{"compound": "hafnium zirconium tantalum germanide (HfZrTa2Ge2)", "space_group": "I4mm, No. 107", "system": "neutral Zr on the Ta site, 30-atom cell, from the pure elements", "method": "PET-OMat-S (machine-learned potential)", "defect formation energy [eV]": 0.06}
{"compound": "La2Ir3PdAl4", "space_group": "P-4m2", "system": "neutral Al-on-Pd antisite, 40-atom cell, from the pure elements", "method": "r²SCAN+SOC", "remark": "doubtful: it includes the strain energy of another functional's geometry", "defect formation energy [eV]": 1.25}
{"compound": "cesium lithium bromide (Cs2Li3Br5)", "space_group": "C2/m, No. 12", "system": "S replacing Br (4-fold site), 1 in 15", "method": "DFT (LDA)", "net spin moment of the cell [μB]": 1, "largest spin moment on one atom [μB]": 0.414}
{"compound": "antifluorite Li2S", "method": "MACE-MPA-0 (machine-learned potential)", "energy of formation [eV/atom]": -1.34, "observed": "formation enthalpy -446 kJ/mol (298 K)"}
{"compound": "MgCd4Zn2Te7", "space_group": "Imm2", "system": "Hg substituting for Zn (site 1 of 2), 1 in 4", "method": "AK13", "theoretical widest gap near the Fermi level [eV]": 1.760, "theoretical gap between filled and empty levels [eV]": 1.760}
{"compound": "Co2HfSi2", "space_group": "I4/mmm", "system": "Fe substituting for Si, 1 in 10", "method": "DFT-r2SCAN", "density of states within about 0.4 eV of the Fermi level [states/eV per atom]": 0.537}
{"compound": "LaAuGa2 intermetallic", "space_group": "Cmcm, No. 63", "method": "DFT-HSE06", "energy of formation [eV/atom]": -0.75}
{"compound": "barium tin bismuth oxide (Ba2SnBiO6)", "space_group": "Fm-3m, No. 225", "system": "neutral Ba vacancy, 40-atom cell", "method": "DFT-HSE06", "remark": "doubtful", "density of states within about 0.4 eV of the Fermi level [states/eV per atom]": 0.069}
{"compound": "hafnium titanium niobium nitride (Hf2TiNbN4)", "space_group": "R3m, No. 160", "system": "(11-20) facet, 7.8 Å film", "method": "r²SCAN+D3(BJ)", "density of states within about 0.2 eV of the Fermi level [states/eV per atom]": 0.449}
{"compound": "α′-Ag3In", "system": "Pt replacing In, 1 in 8", "method": "DFT-HSE06", "density of states within about 0.4 eV of the Fermi level [states/eV per atom]": 0.256}
{"compound": "lithium vanadium fluoride (LiVF4)", "space_group": "Cmmm, No. 65", "method": "DFT-r2SCAN", "density of states within about 0.4 eV of the Fermi level [states/eV per atom]": 0.080, "spin polarisation near the Fermi level [%]": 100, "largest spin moment on one atom [μB]": 1.870}
{"compound": "hexagonal WO3", "space_group": "P6/mmm, No. 191", "system": "Mn replacing W, 11.1% Mn", "method": "HISS", "remark": "doubtful", "theoretical widest gap near the Fermi level [eV]": 1.394, "observed": "WO3 (hexagonal, P6/mmm): band gap 2.74 eV (nanostructure, UV-vis diffuse reflectance)"}
{"compound": "Au3Ag4", "space_group": "C2/m", "system": "(001) surface, 12.5 Å film", "method": "DFT-HSE06", "remark": "doubtful", "density of states within about 0.2 eV of the Fermi level [states/eV per atom]": 0.230}
{"compound": "barium silver copper fluoride (BaAg2CuF8)", "space_group": "I-4, No. 82", "system": "neutral Cu self-interstitial, 24-atom cell", "method": "HSE12s", "net spin moment of the cell [μB]": 1, "largest spin moment on one atom [μB]": 0.876}
{"compound": "Au4In intermetallic", "space_group": "C2/m, No. 12", "system": "neutral In vacancy, 30-atom cell", "method": "DFT-PBEsol", "density of states within about 0.4 eV of the Fermi level [states/eV per atom]": 0.329}
{"compound": "Zr5Al3", "space_group": "I4/mcm", "system": "(101) surface, 7.2 Å film", "method": "DFT-PBEsol", "surface energy [J/m2]": 1.84}